DFT results

tetragonal ordered Ga0.25Al0.75S in I-42m, no. 121, at 2.5 gigapascals | GGA-PBEsol | average volume per atom: 18.4 Å³/atom
orthorhombic tin in Imma, no. 74 | GGA-PBE | average volume per atom: 28.4 Å³/atom [expt.: Sn (I41/amd): volume 27.06 Å³/atom (298 K, diffraction)]
Zr2AgC in P63/mmc, -0.5% biaxial strain in the (0001) plane | PET-OMat-S (machine-learned potential) | average volume per atom: 17.3 Å³/atom
GaAlInP3 in Cm | PET-OMAD-S+D3(BJ) (machine-learned potential) | average volume per atom: 21.3 Å³/atom
wurtzite MgS in P63mc | GGA-PBE | average volume per atom: 23.6 Å³/atom [expt.: MgS (Fm-3m): volume 17.61 Å³/atom (diffraction)]
trigonal Mo3STe7V in P3m1, no. 156 | rev-vdW-DF2 | average volume per atom: 24.2 Å³/atom
orthorhombic ordered Sn0.5Si0.5O2 in Cmmm, no. 65 | PBE+D3 | average volume per atom: 10.3 Å³/atom
cubic O3PbRu in Pm-3m, no. 221, at 10 gigapascals | GGA-PBEsol | average volume per atom: 11.6 Å³/atom
monoclinic scandium aluminate in Cm, no. 8, uniaxial strain ε = -3.6% along [001] | SevenNet-l3i5 (machine-learned potential) | average volume per atom: 11.2 Å³/atom [expt.: unstrained ScAlO3 (Pnma): volume 9.30 Å³/atom (293 K, diffraction)]
trigonal CdHg3S6Zn2 in P3m1, no. 156 | SevenNet-l3i5 (machine-learned potential) | average volume per atom: 24.6 Å³/atom
Ge2Si in P3m1 | MACE-MPA-0 (machine-learned potential) | average volume per atom: 22.5 Å³/atom
Ru2IrNiAl4 in R-3m | PET-OMat-S (machine-learned potential) | average volume per atom: 13.2 Å³/atom